Calculated properties

When trigonal Zn3S2Te (#156) is calculated with GGA-PBEsol (remark: doubtful: it includes the strain energy of another functional's geometry), the formation energy is -0.6 eV/atom.
We ran PBEsol+SOC on orthorhombic WAg (#65) and found that its density of states within about 0.2 eV of the Fermi level is 0.652 states/eV per atom and its mean Fermi velocity is 5.314 10⁵ m/s.
When monoclinic TaNbO5 (#6) (at 4.5 GPa) is calculated with GGA-PBE, the volume is 14 Å³/atom.
We ran PET-OMat-S (machine-learned potential) on orthorhombic Pb3Ga8 (#71) and found that its volume is 23 Å³/atom.
We ran r2SCAN meta-GGA on orthorhombic Ru3Cu2NiAl6 (#65) (-2.4% uniaxial strain along [010]) and found that its density of states within about 0.4 eV of the Fermi level is 0.275 states/eV per atom, its energy relative to the unstrained cell is 7.278 meV/atom and its uniaxial stress, positive in tension is -7.450 GPa.
When Hg2Zn2TeSe3 (Fmm2) is calculated with GGA-PBE, the theoretical band gap is 0.0 eV.
We ran TASK on SnGeS4 (P2/m) and found that its theoretical smallest direct gap is 1.698 eV.
When B2 TiFe (+2.4% biaxial strain in the (001) plane) is calculated with EAM (force field), the energy relative to the unstrained cell is 6.508 meV/atom and the mean in-plane stress, positive in tension is 3.157 GPa.
When monoclinic Ni3Cu3Sn2 (#6) (+1.5% biaxial strain in the (001) plane) is calculated with GGA-PBE, the lattice constant a is 4.748 Å, the lattice constant b is 4.381 Å, the lattice constant c is 5.337 Å, the density is 9.036 g/cm³, the mean distance to the nearest neighbour is 2.606 Å and the shortest distance from Sn to its first shell of neighbours is 2.647 Å.
When orthorhombic MnFePdNi5 (#38) (+1.5% biaxial strain in the (001) plane) is calculated with GGA-PBE, the volume is 12 Å³/atom.
We ran PBE+D4 on rock-salt GaP and found that its longitudinal speed of sound in a polycrystal is 5.443 km/s, its transverse speed of sound in a polycrystal is 2.754 km/s and its elastic Debye temperature is 360.5 K. As measured, GaP (F-43m) has a longitudinal speed of sound of 6.32 km/s (298 K), a transverse speed of sound of 3.75 km/s and a Debye temperature of 446 K (300 K).
We ran HSE06@PBE on beta-Si3N4 (#176) (-2% biaxial strain in the (0001) plane) and found that its theoretical smallest direct gap is 5.750 eV. Experiment gives unstrained Si3N4 (Fd-3m) a band gap of 4.85 eV (powder, soft X-ray emission and absorption).
We ran DFT-LDA on orthorhombic Ba2LaCu3O7 (remark: doubtful: it includes the strain energy of another functional's geometry) and found that its formation energy is -2.1 eV/atom.
When monoclinic Sc2Y2AlN5 (#12) is calculated with r2SCAN meta-GGA, the electron effective mass is 0.28 m_e.
We ran optB86b-vdW on BaAgBi (P63/mmc) (at 1.5 GPa) and found that its volume is 31 Å³/atom. Experiment gives BaAgBi (P63/mmc) at ambient pressure a volume of 32.17 Å³/atom (293 K, diffraction).
When cubic NbWMo2 (#225) is calculated with GGA-PBE, the formation energy is -0.1 eV/atom.